Computed values

r2SCAN meta-GGA predicts that As5Hf4Si3 in Pmm2 has a bulk modulus of 129 GPa.
r2SCAN meta-GGA gives Y3ScAl4O12 in Pm a formation energy of -3.61 eV/atom.
r2SCAN meta-GGA gives the (110) AlNO3ReZn surface in P-4m2 a surface energy of 1.64 J/m2.
r²SCAN+rVV10 predicts that the (120) surface of InGaN2 in Pna21 has a surface energy of 1.82 J/m2.
derived from HSE06, and from the study of doping limits (r²SCAN+rVV10, against HSE06's band edges) predicts that Zn2InAl3Se8 in P-4 has a span between the two doping limits of 1.31 eV.
r2SCAN meta-GGA gives N3Sc4Si in P63/mmc a formation energy of -1.78 eV/atom.
r2SCAN meta-GGA predicts that TlBiS2 in P63/mmc has a volume of 27.3 Å³/atom. In experiments on TlBiS2 (R-3m), the volume is 26.59 Å³/atom (295 K, diffraction).
HSE06 hybrid DFT predicts that HfLa2O5 in Pnma has a theoretical band gap of 5.57 eV.